Computed values

Crystal  Space group  System  Theory  Remark  EA [eV]  observed
ordered CuGa$_{0.5}$Al$_{0.5}$O$_2$  P-3m1  (11-20) surface plane, 4.4-Å-thick slab  DFT-PBEsol  -  3.84  -
As2Te3  -  neutral Te-on-As antisite in a sheet, 30-atom cell  DFT (LDA)  doubtful  4.22  -
Ge2PBr  Pmn21  sheet, 2 layers  HSEsol  -  4.25  -
zinc-blende ScN  F-43m  (110) surface plane, 5.1-Å-thick slab  DFT-PBEsol  -  2.31  -
GeSi$_3$C$_3$Sn  P3m1  (11-20) surface plane, 6.8-Å-thick slab  DFT-PBE  -  4.27  -
ordered Zr$_{0.5}$Ti$_{0.5}$O$_2$  P2$_1$  (001) surface plane, 10.3-Å-thick slab  DFT-PBEsol  -  1.72  -
r-BN  -  nanosheet, 3L  vdW-DF2  doubtful  1.56  BN (cubic, F-43m): electron affinity -0.3 eV
ordered AsSbBr$_{2.5}$Cl$_{0.5}$I$_3$  -  nanosheet  PBE0@PBE  doubtful  3.32  -
InAlO$_3$  C2/m  (100) surface plane, 6.3-Å-thick slab  DFT-PBEsol  -  4.20  -
orthorhombic GeS  Pnma  nanosheet, 5L  DFT (LDA)  -  3.93  GeS (Pnma): electron affinity 4.11 eV (photoemission ionisation energy minus band gap)
RbGaF$_4$  -  (100)-oriented film, ~7 Å thick, indexed on the ordered crystal's axes, outermost F replaced by Br  DFT (LDA)  doubtful  3.17  -
rock-salt RbF  Fm-3m  (001) surface plane, 17.2-Å-thick slab  HSE06@PBE  -  0.65  -
ordered In$_{0.4}$Ga$_{0.4}$Al$_{0.2}$As  Cm  (010) surface plane, 6.1-Å-thick slab  DFT (LDA)  -  5.02  -
AgCuS  Cmcm  (100) surface plane, 7.8-Å-thick slab  DFT-PBE  -  3.98  -
beta-CuGaO$_2$  -  (100) surface plane, 10.7-Å-thick slab  DFT-r2SCAN  -  4.59  -
AlAs  -  (110) surface plane, 6.0-Å-thick slab  HSEsol  -  4.92  AlAs (F-43m): electron affinity 3.5 eV (300 K)
ordered Sn$_{0.5}$Ge$_{0.5}$  F-43m  (110) surface plane, hydrogen-terminated film, 4.3 Å thick  DFT-PBEsol  -  3.39  -
CdIn4As4S  R3m  (11-20) surface, 8.7 Å film  r2SCAN+D3(BJ)  -  4.12  -
SiGe  P-6m2  (11-20) surface, 7.8 Å film, hydrogen-capped  PBEsol0  -  2.69  -
AlN  -  (10-10) surface plane, 5.4-Å-thick slab  DFT-PBE  -  3.16  AlN (wurtzite, P63mc): electron affinity 1.9 eV (298 K)
α-cristobalite GeO2  P41212  (001) surface, 11.0 Å film  r2SCAN+rVV10  -  6.16  -
ordered Mg$_{0.5}$Zn$_{0.5}$O  R-3m  (11-20) surface plane, 6.1-Å-thick slab  DFT-HSE06  -  3.40  -
WSSe  -  V$_{\mathrm{W}}^{×}$ in a sheet, cell size N$_{atoms}$ = 36  DFT-r2SCAN  doubtful  4.89  -
chalcopyrite MgSiN$_2$  I-42d  (110) surface plane, 9.8-Å-thick slab  DFT-PBEsol  -  2.73  -
SnGeS2Se2  Pm  sheet, 1 layer  PBE+D3(BJ)  doubtful  5.36  -
LuScPt2Bi2  R3m  (11-20) surface, 4.7 Å film  DFT-r2SCAN  -  3.62  -
AgAlCl$_4$  C2/m  nanosheet, 4L  rev-vdW-DF2  -  3.81  -
LiAsSe$_2$  C2/m  (110) surface plane, 5.4-Å-thick slab  DFT-r2SCAN  -  4.77  -
chalcopyrite CuGaSe$_2$  I-42d  (110) surface plane, 8.1-Å-thick slab  DFT-PBE  -  4.13  CuGaSe2 (I-42d): electron affinity 4 eV
ordered In$_{0.5}$Ga$_{0.5}$Sb  P3m1  (11-20) surface plane, 6.8-Å-thick slab  DFT-PBE  -  4.33  -
ordered Ga$_{0.5}$Al$_{0.5}$As$_{0.5}$P$_{0.5}$  Cm  (010) surface plane, 5.9-Å-thick slab  DFT-PBEsol  -  5.08  -
ordered Sc$_{0.25}$In$_{0.5}$Al$_{0.25}$N  -  (010)-oriented film, ~8 Å thick, indexed on the ordered crystal's axes, outermost N replaced by P  DFT-PBE  -  4.40  -